First-principles data

GGA-PBE run on ε-FeSi (remark: without LO-TO splitting) finished: highest-frequency Γ mode without LO–TO splitting = 464 cm-1 [expt.: highest zone-centre phonon 466 cm⁻¹ (cubic, single crystal, 20 K, infrared reflectivity with Kramers-Kronig analysis)]
GGA-PBEsol run on 2H-CuAlO2, uniaxial strain ε = -4.5% along [0001] finished: atomic volume = 10 Å3/atom [expt.: unstrained CuAlO2 (P63/mmc): volume 9.99 Å³/atom (diffraction)]
PBEsol+D3(BJ) run on zinc-blende MgSe [No. 216] (remark: without LO-TO splitting) finished: highest-frequency Γ mode without LO–TO splitting = 288 cm-1
rigid-ion Morse (force field) run on cubic BaTiO3 [Pm-3m], +0.5% uniaxial strain along [110] finished: strain energy = 0.228 meV atom⁻¹, stress along the uniaxial loading direction (positive for tension) = 1.138 GPa
GGA-PBEsol run on HfTaB2 [No. 123] finished: formation energy = -0.6 eV/atom
GGA-PBEsol run on TeI, 2D sheet, biaxial in-plane strain ε = -0.75% finished: average electron effective mass = 0.19 m₀
GGA-PBEsol run on BiSbSe2Te, 2D sheet, ε = +4% along the shortest lattice translation, zero transverse strain finished: ⟨d_NN⟩ = 2.882 Å, out-of-plane distance between the outermost atoms = 7.036 Å, smallest first-neighbour distance of tellurium = 3.142 Å, maximum distance from Te to its first-shell neighbors = 3.228 Å
r2SCAN+rVV10 run on V2WMo2C5 [No. 166] (remark: doubtful: it includes the strain energy of another functional's geometry) finished: formation energy = -0.1 eV/atom
LAK run on Ba2CuTe3 [No. 174], under an applied pressure of 8 GPa (remark: doubtful) finished: electronic density of states at the Fermi level N(E_F) = 0.226 states/eV per atom
GGA-PBE run on RbBSe3 [No. 14], under biaxial strain of +1.6% in the (100) plane, other dimensions fixed finished: calculated minimum direct band gap = 1.671 eV
GGA-PBE run on SrPb2Zr3O9 [No. 38] finished: hole effective mass m_h* harmonically averaged over directions = 1.786 m₀
PBE+D3(BJ) run on KO3Cl phase II [No. 160] finished: calculated minimum direct band gap = 5.026 eV [expt.: KO3Cl (P21/m): band gap 8.0 eV (reflection and photoemission yield spectra)]
DFT-LDA run on NaMoN3 [No. 221] (remark: doubtful) finished: electronic density of states near the Fermi level (within about 0.2 eV) = 0.628 states/eV per atom
MACE-MPA-0 (machine-learned potential) run on Co2RuPdSi8 [No. 25] finished: shear modulus (VRH average) = 22.20 GPa, Young's modulus (Voigt–Reuss–Hill average) = 63.69 GPa
GGA-PBEsol run on hcp Co finished: atomic volume = 10 Å3/atom [expt.: volume 11.07 Å³/atom (diffraction)]
PET-MAD-S 1.6+D3(BJ) (machine-learned potential) run on Hg3Pb2SiCl18, 2D sheet finished: formation energy = -0.9 eV/atom